First-principles data

* CaNi5Si2 in Immm, (110) surface, no spin: DFT (r2SCAN) surface energy 1.67 J/m2
* SrAgP in No. 194: DFT (r2SCAN) volume 23.3 Å³/atom; vs experiment: volume = 23.09 Å³/atom (diffraction)
* Li2Sr2Mg15 in R-3m: DFT (r2SCAN) density 1.88 g/cm³, energy above competing phases 19 meV/atom, cohesive energy 1.75 eV/atom, states at Fermi level 0.43 per eV per atom
* Cd2ZnSe2S in No. 36: r²SCAN+rVV10 lattice thermal conductivity along a at 300 K by the Boltzmann equation in r2SCAN 4.63 W/(m K), lattice thermal conductivity along b at 300 K by the Boltzmann equation in r2SCAN 5.02 W/(m K), lattice thermal conductivity along c at 300 K by the Boltzmann equation in r2SCAN 5.18 W/(m K), free path beyond which half of the heat is carried at 300 K by the Boltzmann equation in r2SCAN 203.2 nm, mean lattice thermal conductivity with one isotope of each element at 300 K by the Boltzmann equation in r2SCAN 5.01 W/(m K), share of the heat-carrying phonons' scattering that is by four-phonon collisions at 300 K by the Boltzmann equation in r2SCAN 22.4 %